Crystal  Space group  Case  measured  Method  Result
Ag₂AlGaSe₄  I4̄  -  -  DFT-LDA  average volume per atom 23.6 Å^3/atom
lithium oxide  Fm3̄m  at 4.5 GPa  -  GLLB-SC  conduction-band effective mass 0.57 m₀
InAl₄P₃As₂  R3m  -  -  PET-OMat-S (machine-learned potential)  average volume per atom 23.0 Å^3/atom
niobium phosphide  I4₁md  -  C11 350 GPa (tetragonal non-centrosymmetric, single crystal, 77 K, ultrasound pulse-echo), C33 280 GPa (tetragonal, 1.8 K, ultrasound pulse-echo with density)  AM05  Hill shear modulus 112.5 GPa; Young's modulus E in the Hill approximation 285.5 GPa; elastic modulus C11 350.2 GPa; elastic modulus C12 171.2 GPa; elastic modulus C13 139.9 GPa; elastic modulus C33 276.0 GPa